First-principles data

## TiRu3C in Pm-3m
HSE06 results
mean atomic volume: 13 Å³ per atom

## L12 Pd3Sn in Pm-3m, +1% biaxial strain in the (110) plane
MACE-MPA-0 (machine-learned potential) results
mean atomic volume: 17 Å³ per atom
experiment: unstrained Pd3Sn (Pm-3m): volume = 15.71 Å³/atom (diffraction)

## LuY2N3 in Imm2
HSE06 results
mean atomic volume: 18 Å³ per atom

## Ag2ZnSiS4 in Pmn21, +2% biaxial strain in the (001) plane
PET-OMat-S (machine-learned potential) results
mean atomic volume: 22 Å³ per atom

## LiPdZr₄ in P4/mmm, No. 123
r2SCAN+SOC results
mean atomic volume: 21 Å³ per atom

## Sb₂O₃ in P2₁/c, No. 14
PBEsol results
remark: doubtful
mean atomic volume: 16 Å³ per atom
experiment: Sb2O3 (Fd-3m): volume = 17.34 Å³/atom (diffraction)

## SnAuPd in I4mm, No. 107
optB88-vdW results
mean atomic volume: 19 Å³ per atom

## In₃AlAg₄Sc₄ in Imm2, No. 44
r2SCAN+SOC results
mean atomic volume: 20 Å³ per atom

## AlMg₂Ca₃ in P4/mmm, No. 123
PET-MAD-S 1.6 (machine-learned potential) results
mean atomic volume: 30 Å³ per atom

## TiLi₂Na₂O₄ in C2/m, No. 12
MACE-MPA-0 (machine-learned potential) results
mean atomic volume: 11 Å³ per atom

## AlMoW₂ in Ama2, No. 40
optPBE-vdW results
mean atomic volume: 16 Å³ per atom

## Cu₂Ni₆C in Fm-3m, No. 225
revTPSS results
mean atomic volume: 10 Å³ per atom

## Yb2ScInO in P4/mmm
r2SCAN results
mean atomic volume: 20 Å³ per atom

## chalcopyrite SnZnSb₂
HSE06 results
mean atomic volume: 32 Å³ per atom

## ZnAsSe in P-3m1
r2SCAN results
mean atomic volume: 26 Å³ per atom

## zircon-type VYO₄, -4.5% biaxial strain in the (001) plane
r2SCAN results
mean atomic volume: 13 Å³ per atom
experiment: unstrained VYO4 (I41/amd): volume = 13.28 Å³/atom (diffraction)

## HfSnO4 in I41/a
BEEF-vdW results
mean atomic volume: 12 Å³ per atom

## β-cristobalite SiO₂ in I-42d, No. 122
PET-OMAD-S (machine-learned potential) results
mean atomic volume: 15 Å³ per atom
experiment: SiO2 (P3221): volume = 12.57 Å³/atom (diffraction)

## Cs2SnBrCl3I2 in Fmm2, +3% biaxial strain in the (100) plane
SevenNet-0 (machine-learned potential) results
mean atomic volume: 41 Å³ per atom

## GaAl3N3P in Amm2, -0.5% uniaxial strain along [010]
r2SCAN results
mean atomic volume: 13 Å³ per atom

## ZrCaO₃ in R-3c, No. 167
rigid-ion Morse (force field) results
mean atomic volume: 13 Å³ per atom
experiment: ZrCaO3 (Pm-3m): volume = 12.99 Å³/atom (diffraction)

## BaPdGe3 in I4mm
PBEsol results
mean atomic volume: 21 Å³ per atom

## KBiTi2O6 in Pmm2
PBEsol results
mean atomic volume: 13 Å³ per atom

## Mg₃SSe₂ in Immm, No. 71
LDA results
mean atomic volume: 19 Å³ per atom

## HfMoTi2N4 in Pmm2
r2SCAN results
mean atomic volume: 10 Å³ per atom

## Zn₃Pb₃Te₅Se in Cm, No. 8
rVV10 results
mean atomic volume: 34 Å³ per atom

## CaBa₃O₄ in Pm-3m, No. 221
rigid-ion Morse (force field) results
mean atomic volume: 19 Å³ per atom

## HgAu₂SiS₃Te in Cm, No. 8
HSE06 results
mean atomic volume: 26 Å³ per atom

## Al₂GaInN₄ in P-42m, No. 111, at 5 GPa
r2SCAN results
mean atomic volume: 12 Å³ per atom

## AlTaMoC in P-6m2, No. 187
PBEsol results
mean atomic volume: 14 Å³ per atom

## PbZnBa₂ in Fm-3m, No. 225
MS1 results
mean atomic volume: 37 Å³ per atom

## In4PAs3 in Pm
PBEsol+D3 results
mean atomic volume: 27 Å³ per atom